First-principles data

At the PBEsol level, BaGa2As2 (space group P21/c) (P = 3 GPa) shows a unit-cell parameter a of 7.274 Å, a b lattice parameter of 9.555 Å, a c of 7.550 Å, a ρ_calc of 5.977 g cm⁻³, a mean distance to the closest neighbouring atom of 2.629 Å and a minimum distance from As to its nearest neighbors of 2.486 Å. As measured, BaGa2As2 (P21/c) has a = 7.495 Å (single crystal, single-crystal X-ray diffraction, on the paper's own axes). As measured, BaGa2As2 (phase not stated) at ambient pressure has a density of 5.53 g/cm³ (200 K, calculated from X-ray cell).